Computed values

With PBEsol+U, we obtain for Ba2ZnSeO6 in Fm-3m a volume of 12.6 A^3/atom.
Calculations on monoclinic Sc2Nb3C4 in C2/m with DFT (PBEsol) yield a volume of 12.6 A^3/atom.
With DFT (PBEsol), we obtain for orthorhombic K2Au2ZrS4 in C222 a volume of 24.8 A^3/atom.
With hybrid DFT (HSE06), we obtain for rhombohedral Na3TaTe4 in R3m a volume of 32.5 A^3/atom.
Calculations on Mg3RuPd2InGe2 in Amm2 with DFT (r2SCAN) yield a volume of 16.8 A^3/atom.
With SevenNet-0 (machine-learned potential), we obtain for monoclinic NiCu4Al2 in Cm a volume of 12.3 A^3/atom.
With HSE12, we obtain for trigonal CoAgSb2 in P-3m1 a volume of 20.0 A^3/atom.
Experiment gives NaInSe2 (R-3m) a volume of 23.79 Å³/atom (diffraction). Calculations on rhombohedral NaInSe2 in R-3m with DFT (PBEsol) yield a volume of 23.8 A^3/atom.
Calculations on monoclinic CaAgO2 in C2/m with hybrid DFT (HSE06) yield a volume of 13.6 A^3/atom.
With DFT (PBEsol), we obtain for triclinic Mo2OsTe4 in P-1 a volume of 24.7 A^3/atom.
With DFT (r2SCAN), we obtain for monoclinic AgSi2As3 in Cc a volume of 22.2 A^3/atom.
Calculations on monoclinic Al3AsP2 in Cc with DFT-LDA yield a volume of 20.8 A^3/atom.
Calculations on monoclinic Sc2Pd4Zn3 in C2/m with DFT (r2SCAN) yield a volume of 15.6 A^3/atom.
With PET-MAD-S 1.6 (machine-learned potential), we obtain for tetragonal Ga3Al2As5 in I-4m2 a volume of 22.9 A^3/atom.
With DFT (r2SCAN), we obtain for K2Po in Fm-3m a volume of 48.7 A^3/atom.
Calculations on tetragonal Nb2MoZn in P4/mmm with PET-OMat-S (machine-learned potential) yield a volume of 16.7 A^3/atom.